{"compound": "C6H12N3OP", "space_group": "No. 160", "system": "under an applied pressure of 2 GPa", "method": "DFT (r2SCAN)", "calculated VBM–CBM gap [eV]": 4.44}
{"compound": "La4NiO8", "space_group": "Cmmm", "system": "+1% uniaxial strain along [001]", "method": "DFT (r2SCAN)", "calculated VBM–CBM gap [eV]": 0.95}
{"compound": "beta-InSe", "system": "shear strain of +2.25% between the [11-20] and [1-100] directions", "method": "B3LYP", "calculated VBM–CBM gap [eV]": 1.53, "observed": "unstrained InSe (P63/mmc): band gap = 1.27 eV (300 K, optical absorption)"}
{"compound": "RbAgC2N2", "space_group": "No. 166", "method": "TASK", "calculated VBM–CBM gap [eV]": 5.09}
{"compound": "corundum-type Mg4Ta2O9", "space_group": "P-3c1", "method": "hybrid DFT (HSE06)", "calculated VBM–CBM gap [eV]": 5.97}
{"compound": "pyrite-type PdSe2", "system": "[010] axis strained uniaxially by +1%", "method": "hybrid DFT (HSE06)", "calculated VBM–CBM gap [eV]": 0.00, "observed": "unstrained PdSe2 (Pbca): band gap = 0.4 eV (powder, resistivity)"}
{"compound": "ZrPdAgTl", "space_group": "No. 216", "method": "DFT (PBEsol)", "calculated VBM–CBM gap [eV]": 0.00}
{"compound": "TaSnS2Se2", "space_group": "No. 164", "method": "LDA+SOC", "calculated VBM–CBM gap [eV]": 0.00}
{"compound": "H2V2O5", "space_group": "No. 12", "system": "+2.4% (001) biaxial strain, out-of-plane dimension fixed", "method": "PBEsol+DMFT", "calculated VBM–CBM gap [eV]": 0.00, "observed": "H2V2O5 (C2/m): optical gap = 1.2 eV (nanostructure, absorption onset from reflectance)"}
{"compound": "Re4S2Te3Se3", "space_group": "No. 6", "method": "r2SCAN+rVV10", "calculated VBM–CBM gap [eV]": 0.00}
{"compound": "Nb3Co8Zn", "space_group": "P3m1", "method": "HISS", "remark": "doubtful: it relaxed to a cell whose proportions differ from the given one's by over 8%", "calculated VBM–CBM gap [eV]": 0.00}
{"compound": "β-Li3PO4", "space_group": "No. 31", "system": "[100] axis strained uniaxially by -3%", "method": "evGW@r2SCAN", "calculated VBM–CBM gap [eV]": 10.25, "observed": "unstrained Li3PO4 (Pnma): optical gap = 8.16 eV (single crystal, 293 K, optical absorption edge at K = 100 cm-1)"}
{"compound": "FeCo2B", "space_group": "No. 62", "system": "+1.2% biaxial strain parallel to (010)", "method": "DFT (PBEsol)", "calculated VBM–CBM gap [eV]": 0.00}
{"compound": "C2I4O2Pt2", "space_group": "No. 15", "system": "-2.25% biaxial strain parallel to (001)", "method": "optB88-vdW", "calculated VBM–CBM gap [eV]": 1.49}
{"compound": "AgGaTe2", "space_group": "No. 122", "method": "TM", "calculated VBM–CBM gap [eV]": 0.65, "observed": "band gap = 1.32 eV (chalcopyrite, 298 K, direct)"}
{"compound": "In3Ga3PSb5", "space_group": "Pmm2", "system": "-2.4% biaxial strain in the (001) plane", "method": "N12-SX", "calculated VBM–CBM gap [eV]": 0.00}
{"compound": "Li2HAsS4", "space_group": "No. 1", "method": "DFT (r2SCAN)", "calculated VBM–CBM gap [eV]": 2.24}
{"compound": "gamma-PbGe4O9", "method": "evGW0@PBEsol", "calculated VBM–CBM gap [eV]": 5.47}
{"compound": "Cu5Al4", "space_group": "I4/mmm", "system": "-1% uniaxial strain along [100]", "method": "DFT (PBEsol)", "calculated VBM–CBM gap [eV]": 0.00}
{"compound": "C4H9PO4Se", "space_group": "No. 7", "method": "rVV10", "calculated VBM–CBM gap [eV]": 3.36}
{"compound": "Cr6SnP", "space_group": "Pm-3", "method": "vdW-DF-cx", "calculated VBM–CBM gap [eV]": 0.00}
{"compound": "Ni3AuIn2", "space_group": "No. 191", "system": "-2.4% biaxial strain parallel to (0001)", "method": "TPSS", "calculated VBM–CBM gap [eV]": 0.00}
{"compound": "ordered Hf0.25Ti0.75O2", "space_group": "No. 71", "system": "[100] axis strained uniaxially by +1.6%", "method": "r2SCAN+D3(BJ)-ATM", "calculated VBM–CBM gap [eV]": 2.35}
{"compound": "C10H10Cl4N2Pt", "space_group": "No. 12", "system": "under an applied pressure of 3 GPa", "method": "HISS", "calculated VBM–CBM gap [eV]": 2.63}
{"compound": "ordered SrTe0.25Se0.75", "space_group": "No. 123", "method": "hybrid DFT (HSE06)", "calculated VBM–CBM gap [eV]": 2.75}
{"compound": "Hg3CdS4", "space_group": "Amm2", "method": "B1WC", "calculated VBM–CBM gap [eV]": 0.73}
{"compound": "NaAuC2", "space_group": "No. 123", "system": "+2% biaxial strain parallel to (001)", "method": "DD-RSH-CAM", "calculated VBM–CBM gap [eV]": 3.11}
{"compound": "MgSiO3 post-perovskite", "space_group": "Cmcm", "system": "at 4.5 GPa", "method": "DFT (LDA)", "calculated VBM–CBM gap [eV]": 5.43, "observed": "MgSiO3 (enstatite, Pbca) at ambient pressure: band gap = 8.8 eV (300 K, normal-incidence specular reflectance)"}
{"compound": "La2CoCrO6", "space_group": "No. 148", "method": "PBEsol+U+SOC", "calculated VBM–CBM gap [eV]": 0.15}
{"compound": "InSiTe3", "system": "freestanding sheet, under an in-plane biaxial strain of -3%", "method": "TASK", "calculated VBM–CBM gap [eV]": 1.43}
{"compound": "Mg2GeO4", "space_group": "No. 12", "method": "mTASK", "calculated VBM–CBM gap [eV]": 5.13, "observed": "Mg2GeO4 (spinel, Fd-3m): optical gap = 5.1 eV (film, spectroscopic ellipsometry)"}
{"compound": "LaAu2CdGa2", "space_group": "P-3m1", "method": "SCAN", "calculated VBM–CBM gap [eV]": 0.00}